Calculated properties

With r²SCAN, we obtain for MgCo₆Ge₃Si₃ (P6̄m2) (+2.4% biaxial strain in the (0001) plane) a density of electronic states g(E) within roughly 0.4 eV on either side of the Fermi level of 0.418 states/eV per atom. With PET-MAD-S 1.6 (machine-learned potential), we obtain for Tl₄AgAlH₈ (Cmmm) a heat of formation of 0.36 eV/atom. Calculations on MnFe₂Ni₉ (P3̄m1) (+0.75% uniaxial strain along [1-100]) with SevenNet-0 (machine-learned potential) yield an atomic volume of 11.1 Å³ per atom. Calculations on SnSi3 (P3m1) with MACE-MPA-0 (machine-learned potential) yield a C44 of 28.42 GPa. Calculations on Ti₂CN (P4/mmm) (at 6 GPa) with SevenNet-0 (machine-learned potential) (remark: without LO-TO splitting) yield a maximum zone-center phonon frequency (no LO-TO splitting) of 554 cm-1. With GGA-PBE, we obtain for BaBeTe2 (P3m1) an atomic volume of 37.5 Å³ per atom. With r²SCAN, we obtain for Ir7Pt (Cmmm) (-2.4% biaxial strain in the (010) plane) a density of electronic states g(E) within roughly 0.2 eV on either side of the Fermi level of 0.904 states/eV per atom, a strain energy of 34.63 meV per atom and a mean in-plane stress (negative in compression) of -16.97 GPa. Calculations on SnSiO4 (F-43m) with GGA-PBE yield an isotropic Poisson ratio (VRH) of 0.400, a longitudinal acoustic velocity (polycrystalline average) of 7.228 km s⁻¹, a shear sound speed (polycrystalline) of 2.948 km s⁻¹ and a θ_D from the mean sound velocity of 350.4 K. With MACE-MPA-0 (machine-learned potential), we obtain for TaNbC2 (Cm) a heat of formation of -0.23 eV/atom. Calculations on CuCdSnO₃ (P4mm) with SevenNet-l3i5 (machine-learned potential) (remark: doubtful: it includes the strain energy of another functional's geometry) yield a heat of formation of -0.78 eV/atom. Calculations on ZrSiO4 (P-4m2) with LAK yield a hole effective mass m_h* harmonically averaged over directions of 1.821 m_e. With HSE06@PBE, we obtain for a nanosheet of BiSbSeTe₂ (+3.2% uniaxial strain in its plane, at right angles to a shortest lattice vector) (remark: doubtful) an electron affinity of 4.65 eV. With PET-OMat-S (machine-learned potential), we obtain for GeSiC₂ (P3m1) an atomic volume of 11.3 Å³ per atom. Calculations on Ag3PO4 (C2/c) (+2% biaxial strain in the (010) plane, other dimensions held) with LDA yield a hole effective mass m_h* harmonically averaged over directions of 1.489 m_e. With r2SCAN+SOC, we obtain for a sheet of PbF4 (remark: without LO-TO splitting) a maximum zone-center phonon frequency (no LO-TO splitting) of 652 cm-1. Calculations on SrInCrF₆ (P3̄1c) with PBE+U yield a heat of formation of -3.16 eV/atom. With r²SCAN, we obtain for Si₂GeSn (P3m1) (+3% biaxial strain in the (0001) plane) a lowest ω_opt(Γ) (< 0 if imaginary) of 62.54 cm-1. With GGA-PBEsol, we obtain for BaSrTi2O6 (Amm2) (-1.5% uniaxial strain along [001]) a first-shell O bond distance (max.) of 2.031 Å and a mean ε_trans of 0.270 %. With GGA-PBE, we obtain for CdZn₃SeSTe₂ (Cm) a length of lattice vector a of 8.529 Å, a b of 8.470 Å, a unit cell dimension c of 5.983 Å, a mass per unit volume of 5.185 g cm⁻³, an avg. NN distance r_NN of 2.513 Å and a conventional unit-cell parameter β of 90.18 degrees. Calculations on gallium(II) sulfide (R3̄m) (-2% uniaxial strain along [1-100]) with PBE+D3(BJ) yield a lowest ω_opt(Γ) (< 0 if imaginary) of 69.54 cm-1. Calculations on CdZnO₂ (P3m1) (+0.75% biaxial strain in the (10-10) plane) with GGA-PBEsol yield an atomic volume of 14.0 Å³ per atom. With GGA-PBEsol, we obtain for MnVAsP (P3m1) (at 4.5 GPa) a magnetic moment per atom of 0.35 μB/atom. As measured, WP (Pnma) has a volume of 14.39 Å³/atom (diffraction). Calculations on tungsten phosphide (Fm3̄m) with MACE-MPA-0 (machine-learned potential) yield an atomic volume of 15.2 Å³ per atom. Calculations on TlAl (Cmmm) with GGA-PBE yield a density of electronic states g(E) within roughly 0.2 eV on either side of the Fermi level of 0.449 states/eV per atom and an average Fermi velocity of 13.54 10⁵ m/s.